Q: What does DFT-PBEsol give for Ti2SeS (P-6m2) (3 + 3 superlattice)?
A: The atomic volume is 15 Å³/atom.

Task: estimate the DFT-PBEsol result for YScC3N6 (Cm) (m/n superlattice, m = 1, n = 1).
Answer: atomic volume 12 Å³/atom

Task: estimate the rigid-ion Morse (force field) result for SnGeO4 (Cmmm).
Answer: atomic volume 11 Å³/atom

Task: estimate the DFT-PBEsol result for ZrPdPtSiGe (C222) (m/n superlattice, m = 2, n = 2).
Answer: atomic volume 16 Å³/atom

Q: What does PET-OMat-S (machine-learned potential) give for MnRuAs2P2 (P2) (2 + 2 superlattice)?
A: The atomic volume is 15 Å³/atom.

Task: estimate the HSE03 result for ordered GaAs0.5P0.5 (Pmc2_1) (m/n superlattice, m = 1, n = 1).
Answer: atomic volume 22 Å³/atom

Q: What does AM05 give for CuInSeS (I2_12_12_1) (m/n superlattice, m = 1, n = 1)?
A: The atomic volume is 23 Å³/atom.

Task: estimate the DFT-r2SCAN result for InGa3PNAs2 (Pmm2) (1 + 1 superlattice).
Answer: atomic volume 20 Å³/atom

Q: What does DFT-PBEsol give for ordered ZnS0.25Se0.75 (I-42m)?
A: The atomic volume is 22 Å³/atom.

Q: What does PET-MAD-S 1.6 (machine-learned potential) give for GeScBiS2Te2 (Imm2) (3 + 3 superlattice)?
A: The atomic volume is 28 Å³/atom.

Q: What does DFT-r2SCAN give for Ba2PtCuBiSb (P-6m2) (m/n superlattice, m = 1, n = 1)?
A: The atomic volume is 30 Å³/atom.

Task: estimate the PET-OMat-S (machine-learned potential) result for rubidium tetrachloromanganate(II) (I4/mmm) (remark: not the ground state).
Answer: atomic volume 30 Å³/atom
Measurements on it find a volume of 29.40 Å³/atom (diffraction).

Q: What does DFT-HSE06 give for rhombohedral KNbO3 (R3m)?
A: The atomic volume is 13 Å³/atom.
When KNbO3 (P4mm) is measured, the volume is 12.98 Å³/atom (diffraction).

Task: estimate the DFT-r2SCAN result for tin diselenide (I-42d).
Answer: atomic volume 32 Å³/atom
Experiment gives SnSe2 (P-3m1) a volume of 25.64 Å³/atom (diffraction).

Q: What does DFT-PBEsol give for B19 NbPt?
A: The atomic volume is 16 Å³/atom.

Task: estimate the DFT-r2SCAN result for Mg2PtCu3 (R-3m).
Answer: atomic volume 15 Å³/atom